{"formula": "BeHgS2", "sg": "R3m, rhombohedral", "case": "ε_[0001] = +3.6%, uniaxial", "xc": "PBEsol", "a-axis lattice constant [Å]": 3.678, "c lattice constant [Å]": 19.86, "mass density [g/cc]": 5.858, "average nearest-neighbor distance [Å]": 2.213, "minimum distance from Be to its nearest neighbors [Å]": 2.071, "largest Be–ligand distance in the first coordination shell [Å]": 2.227}
{"formula": "LiAlGe", "sg": "P4/nmm, tetragonal", "xc": "LAK", "remark": "doubtful", "density of states N(E) averaged over approximately EF ± 0.2 eV [states/eV per atom]": 0.081}
{"formula": "Sc2GaN3", "sg": "Immm, orthorhombic", "xc": "PBEsol", "atomic volume [Å³/atom]": 10.6}
{"formula": "TaGa3", "sg": "I4/mmm", "case": "on the lattice of TaAl3", "xc": "PBEsol", "bulk resistivity at room temperature [μΩ-cm]": 34.4}
{"formula": "KAu2", "sg": "P6/mmm, hexagonal", "lab value": "KAu2 (P63/mmc): volume = 22.34 Å³/atom (diffraction)", "xc": "PBEsol", "atomic volume [Å³/atom]": 27.4}
{"formula": "Zr2TaHfN4", "sg": "P-6m2, hexagonal", "xc": "r2SCAN", "softest optical mode frequency at q = 0 (negative if unstable) [cm^-1]": 85.86}
{"formula": "rhombohedral Sb", "case": "(10-10)-plane biaxial strain: -1%", "xc": "PBE", "strain energy per atom [meV/atom]": 1.268, "average in-plane normal stress (+ tensile, − compressive) [GPa]": -0.626}
{"formula": "ZrTi2C3", "sg": "P-3m1, trigonal", "xc": "PBEsol", "E_form [eV per atom]": -0.87}
{"formula": "K3Li5S4", "sg": "P-43m, cubic", "xc": "HSE06@PBE", "calculated bandgap energy [eV]": 3.75}
{"formula": "body-centered tetragonal In", "case": "(001)-plane biaxial strain: +1%", "lab value": "unstrained In (I4/mmm): volume = 25.49 Å³/atom (diffraction)", "xc": "PET-OMAD-S (machine-learned potential)", "atomic volume [Å³/atom]": 25.7}
{"formula": "NbRhCoAl", "sg": "P4mm", "xc": "PBE", "atomic volume [Å³/atom]": 13.8}
{"formula": "MgGeO2", "sg": "R-3m, rhombohedral", "xc": "PBE", "remark": "doubtful: it includes the strain energy of another functional's geometry", "E_form [eV per atom]": -1.73}
{"formula": "C15 ZrMo2", "sg": "Fd-3m, cubic", "case": "+2.4% equibiaxial strain in (001), other strain components zero", "xc": "PET-OMat-S (machine-learned potential)", "strain energy per atom [meV/atom]": 25.20, "average in-plane normal stress (+ tensile, − compressive) [GPa]": 8.775}
{"formula": "RuB2-type OsB2", "case": "+2.4% equibiaxial strain in (010), other strain components zero", "xc": "PBE", "density of states N(E) averaged over approximately EF ± 0.2 eV [states/eV per atom]": 0.221, "strain energy per atom [meV/atom]": 23.87, "average in-plane normal stress (+ tensile, − compressive) [GPa]": 16.37}
{"formula": "rock-salt NaCl", "sg": "Fm-3m, cubic", "case": "(001)-plane biaxial strain: +0.75%", "xc": "r2SCAN", "softest optical mode frequency at q = 0 (negative if unstable) [cm^-1]": 170.7}
{"formula": "δ-TiCu", "lab value": "TiCu (P4/nmm): formation enthalpy = -22.25 kJ/mol (calorimetry)", "xc": "r2SCAN", "E_form [eV per atom]": -0.04}
{"formula": "zinc-blende CdTe", "sg": "F-43m", "case": "+2.4% biaxial strain in the (001) plane", "xc": "MACE-MPA-0 (machine-learned potential)", "strain energy per atom [meV/atom]": 3.940, "average in-plane normal stress (+ tensile, − compressive) [GPa]": 0.715}
{"formula": "TiAg", "sg": "P-3m1, trigonal", "lab value": "TiAg (P4/nmm): formation enthalpy = -3.199 kJ/mol (powder, direct synthesis calorimetry)", "xc": "PBEsol", "E_form [eV per atom]": 0.03}
{"formula": "zinc-blende GaAs", "case": "under +2.25% shear between [110] and [001]", "lab value": "unstrained GaAs (F-43m): hole mass = 0.47 m_e (averaged mass)", "xc": "PBEsol", "remark": "doubtful: the gap is so narrow that the bands may be inverted", "directionally averaged hole effective mass (harmonic mean) [m0]": 0.058}
{"formula": "2H delafossite AlAuO2", "xc": "PBEsol", "mass density [g/cc]": 9.576, "average nearest-neighbor distance [Å]": 1.968, "a-axis lattice constant [Å]": 2.898, "c lattice constant [Å]": 12.21, "avg. NN distance at the Al site (6 neighbors) [Å]": 1.923}
{"formula": "fluorite-type BaF2", "case": "pressurized to 2.5 GPa", "lab value": "BaF2 (cubic, Fm-3m) at ambient pressure: thermal conductivity = 11.7 W/(m K) (286 K)", "xc": "PET-OMAD-S (machine-learned potential)", "average κL at room temperature [W/m·K]": 9.033, "Tr(κL)/3 at room temperature with zero isotopic mass variance [W/m·K]": 9.063}
{"formula": "half-Heusler YNiSb", "case": "pressurized to 4.5 GPa", "xc": "PBEsol", "static εr": 20.5}
{"formula": "NaYSe2", "sg": "R-3m, rhombohedral", "xc": "PBE", "calculated bandgap energy [eV]": 1.81}
{"formula": "LiRhAl2", "sg": "Fm-3m, cubic", "xc": "r2SCAN", "calculated bandgap energy [eV]": 0.00}